Q: What does MS-PBEl give for Ni2PtSi (space group #119)?
A: The D(E) averaged from about 0.2 eV below to about 0.2 eV above EF is 0.691 states/eV per atom and the Fermi-surface average of vF is 3.603 10⁵ m/s.

Task: estimate the r2SCAN result for WTeO6 (space group #10).
Answer: total energy with respect to the Cmmm-ordered phase 8.351 meV per atom

Q: What does PBEsol give for AuMo4GeC2 (space group #187)?
A: The enthalpy of formation is -0.09 eV atom⁻¹.

Q: What does r²SCAN+D3(BJ) give for CBr4N2S3 (space group #33) (3 GPa)?
A: The min. optical phonon freq. at Γ (imag. as negative) is 38.63 1/cm.

Q: What does TM give for W4GaGeC2 (space group P-6m2)?
A: The D(E) averaged from about 0.2 eV below to about 0.2 eV above EF is 0.470 states/eV per atom.

Task: estimate the rev-vdW-DF2 result for PtSnTiSe6 (space group #156) (-1% [1-100] uniaxial strain).
Answer: D(E) averaged from about 0.2 eV below to about 0.2 eV above EF 0.239 states/eV per atom, energy relative to the unstrained structure 0.727 meV per atom and axial stress under uniaxial loading (tensile positive) -0.990 GPa

Task: estimate the HSE06 result for Al5NbTi6 (space group #65) ((010)-plane biaxial strain: +2.4%).
Answer: D(E) averaged from about 0.4 eV below to about 0.4 eV above EF 0.567 states/eV per atom, energy relative to the unstrained structure 14.29 meV per atom and average in-plane normal stress (+ tensile, − compressive) 5.562 GPa

Task: estimate the PBEsol result for La2CoAuC (space group P4/mmm).
Answer: incompressibility 104 GPa

Q: What does r2SCAN give for Co7V3 (space group #12) ((100)-plane biaxial strain: -1%)?
A: The average volume per atom is 10.6 Å^3/atom.

Task: estimate the evGW0@r²SCAN result for Rb2CaMgSb2 (space group P-4m2) (-0.5% uniaxial strain along [001]).
Answer: calculated direct band gap 2.280 eV

Task: estimate the r²SCAN+rVV10 result for SnPb4STe4 (space group #107) (remark: doubtful: the gap is so narrow that the bands may be inverted).
Answer: hole effective mass (harmonic mean over directions) 0.144 mₑ

Q: What does rev-vdW-DF2 give for Ti2N2BrI (space group #25)?
A: The enthalpy of formation is -1.52 eV atom⁻¹.

Q: What does vdW-DF-cx give for Fe2YGe2 (space group #139) (remark: doubtful: it relaxed to a cell whose proportions differ from the given one's by over 8%)?
A: The magnetization M is 0.19 μB per atom.

Q: What does PBEsol give for a sheet of B2NSb (+1.5% biaxial strain in its plane)?
A: The min. optical phonon freq. at Γ (imag. as negative) is 129.2 1/cm.

In experiments on unstrained Sn2Ir (Fm-3m), the volume is 21.22 Å³/atom (diffraction).
Task: estimate the r2SCAN result for Sn2Ir (space group #225) ((001)-plane biaxial strain: -0.8%).
Answer: average volume per atom 21.4 Å^3/atom

Task: estimate the PBEsol result for SnW3 (space group #223).
Answer: ν_VRH 0.305, polycrystalline longitudinal sound velocity 4.970 km/s, transverse wave speed cT in a polycrystalline solid 2.632 km/s and Debye temperature ΘD from the average sound velocity 344.2 K